Calculated properties

- trigonal In1 Li1 Se2 in P3m1: LDA bulk modulus K 36 GPa
- orthorhombic C5 Hf1 Ta2 W2 in Imm2, uniaxially strained by +1.2% along [010]: r²SCAN calculated energy gap 0.00 eV
- monoclinic Al1 As3 In2 in Pm, under uniaxial strain of +2.4% in the [100] direction, other dimensions fixed: GGA-PBEsol (remark: doubtful: the gap is so narrow that the bands may be crossed or inverted) calculated E_g (direct) 0.061 eV
- L12 Pt3In: PET-MAD-S 1.6 (machine-learned potential) G_VRH 63.84 GPa, polycrystalline Young's modulus (Hill) 171.1 GPa, single-crystal elastic constant C11 241.4 GPa, single-crystal elastic constant C12 147.0 GPa, single-crystal elastic constant C44 78.15 GPa, Poisson's ratio (Hill) 0.340
- rhombohedral Mn2 Ni1 Pd1 Sb2 in R3m: PET-OMat-S (machine-learned potential) (remark: without LO-TO splitting) maximum zone-center phonon frequency (no LO-TO splitting) 221 1/cm
- Ir2P in Fm-3m: r²SCAN volume per atom 14.3 Å³/atom [measured: volume 14.19 Å³/atom (diffraction)]
- trigonal Ge1 N2 Zn1 in P3m1, +2.25% (0001) biaxial strain: GGA-PBEsol lattice parameter a 3.243 Å, c 5.232 Å, D_calc 5.783 g/cm3, nearest-neighbor distance averaged over all atoms 1.891 Å, longest center-to-vertex distance in the N coordination polyhedron 2.081 Å, strain perpendicular to the (0001) plane -1.070 %
- monoclinic Al1 In1 Sb2 in Cm, uniaxially strained by -2% along [001]: GGA-PBEsol strain energy 2.168 meV/atom, σ (uniaxial, tension positive) -1.068 GPa
- alpha-quartz SiO2 in P3221: SevenNet-0 (machine-learned potential) volume per atom 13.4 Å³/atom [measured: volume 12.56 Å³/atom (298 K, diffraction)]
- Fe1 O4 Rh1, two-dimensional structure: rSCAN net spin moment 0.45 μB per atom
- Mg3ZnO4 in Pm-3m: HSE06@PBE calculated energy gap 4.00 eV
- S1 Sb2 Te2, two-dimensional structure, under an in-plane biaxial strain of +2.4%: GGA-PBE electron band mass 0.14 m0